DD-RSH-CAM gives C4S6 (P2_1/c, no. 14) a computed minimum vertical band gap of 3.326 eV. HSE12s gives PbMgSe2 (Pmmn, no. 59) a computed minimum vertical band gap of 1.928 eV. GW (G0W0@r2SCAN) gives V2MoO8 (Cmm2, no. 35) ((010)-plane biaxial strain: +1%) a computed minimum vertical band gap of 2.534 eV. r2SCAN gives BaLuCuS2Se (Cmcm, no. 63) (constrained to the BaLaCuS2Se lattice) a computed minimum vertical band gap of 1.513 eV. optB88-vdW gives K2HfHF5 (Amm2, no. 38) (external pressure of 4 GPa) a computed minimum vertical band gap of 5.429 eV. r2SCANh predicts that K2SnSeTe (P2_1/m, no. 11) (+2.25% uniaxial strain parallel to [010]) has a computed minimum vertical band gap of 1.676 eV. rMS-RPBEl predicts that alpha-mercury sulfide ((11-20)-plane biaxial strain: +1.5%) has a computed minimum vertical band gap of 2.057 eV. As measured, unstrained HgS (P3121) has a band gap of 2.0 eV (red form). HSE06+D3 gives Au2Bi2O2SSe (P4mm, no. 99) (constrained to the Ag2Bi2O2SSe lattice) a computed minimum vertical band gap of 1.050 eV. LDA predicts that ordered Ag2Si0.5Ge0.5S3 (Cm, no. 8) (external pressure of 8 GPa) has a computed minimum vertical band gap of 1.160 eV. HSE03 gives HgTe (P3221) (-1.2% uniaxial strain along [0001]) a computed minimum vertical band gap of 1.248 eV and a median optical transition energy of 3.232 eV. When unstrained HgTe (F-43m) is measured, the band gap is 0 eV (a semimetal, at an unstated temperature). PBEsol predicts that Sr2UZnO6 (Fm-3m, no. 225) has a computed minimum vertical band gap of 1.675 eV. HSE06 gives Rb2MgCl2Br2 (I4/mmm, no. 139) a computed minimum vertical band gap of 5.791 eV. DD-r2SCANH predicts that C2H12Ga2N2 (P2_1/c, no. 14) has a computed minimum vertical band gap of 7.866 eV. rev-vdW-DF2 predicts that ordered Hg0.4Zn0.6Te (I-4m2, no. 119) ((001)-plane biaxial strain: +1.5%) (remark: doubtful: the gap is so narrow that the bands may be crossed or inverted) has a computed minimum vertical band gap of 0.046 eV. PBEsol gives lanthanum arsenate (I4_1/amd, no. 141) a computed minimum vertical band gap of 3.921 eV. QSGW predicts that chlorine (Cmce, no. 64) (+2.25% [100] uniaxial strain, lateral dimensions fixed) has a computed minimum vertical band gap of 7.614 eV. ωB97X predicts that ordered CuCl0.5I0.25Br0.25 (I-4, no. 82) has a computed minimum vertical band gap of 6.987 eV. N12 gives wurtzite zinc telluride (P6_3mc, no. 186) (biaxially strained by -2.4% in the (10-10) plane, cell otherwise fixed) a computed minimum vertical band gap of 1.548 eV. In experiments on ZnTe (P63mc), the band gap is 2.3 eV (nanostructure, micro-photoluminescence of single nanowires at room temperature). HSE06+D3(BJ) gives HfSn4S4Se6 (P3m1, no. 156) (biaxially strained by +2% in the (0001) plane, cell otherwise fixed) a computed minimum vertical band gap of 1.732 eV and a median optical transition energy of 5.402 eV. HSE12s gives rhombohedral lanthanum aluminate (+1.5% shear deformation between [0001] and [11-20]) a computed minimum vertical band gap of 5.444 eV and a median optical transition energy of 10.96 eV. Experimentally, unstrained LaAlO3 (perovskite, R-3c) has a band gap of 5.6 eV. DD-PBE0 predicts that Na2AlH5 (P4/mmm) (+3.6% biaxial strain in the (110) plane, other dimensions held) has a computed minimum vertical band gap of 4.594 eV and a median optical transition energy of 9.453 eV. HSE06 gives stannite-type Cu2CdGeTe4 ((001)-plane biaxial strain: +1.2%) a computed minimum vertical band gap of 0.676 eV, a strain-induced change in total energy of 1.577 meV/atom and a mean in-plane stress σ_∥ (positive = tensile) of 0.738 GPa. HSE06 gives Pb3ZnSnS5 (R3m, no. 160) (constrained to the Pb3CdSnS5 lattice) a computed minimum vertical band gap of 1.086 eV. PBEsol gives Cs3KRb2Se6 (Imm2) (on the lattice of Cs3KRb2S6) a computed minimum vertical band gap of 1.526 eV. GW (G0W0@HSE06) gives SrGaSiH (P3m1) (+2.4% biaxial strain in the (10-10) plane) a computed minimum vertical band gap of 1.726 eV. HSEsol gives BaPb3S4 (Cmmm, no. 65) a computed minimum vertical band gap of 1.331 eV. PBEsol predicts that beta-CuCNS (R3m, no. 160) ((10-10)-plane biaxial strain: -1%) has a computed minimum vertical band gap of 2.261 eV. When CuCNS (rhombohedral beta-CuCNS, R3m) is measured, the smallest direct gap is 3.84 eV (film, UV-vis absorption). HSE06 gives magnesium gallate (Cmce, no. 64) a computed minimum vertical band gap of 3.805 eV. r2SCAN+D3(BJ)-ATM gives hexaiodobenzene (C6I6) a computed minimum vertical band gap of 1.383 eV. HSE06 predicts that C10HgMn2O10 (P-1, no. 2) has a computed minimum vertical band gap of 3.764 eV. HSE06+D3(BJ) gives C22H12S2 (P2_1, no. 4) (external pressure of 2 GPa) a computed minimum vertical band gap of 2.059 eV and a hole eff. mass (directional harmonic avg.) of 1.877 mₑ. GLLB-SC predicts that HfSnPtS6 (P-31c, no. 163) has a computed minimum vertical band gap of 2.480 eV.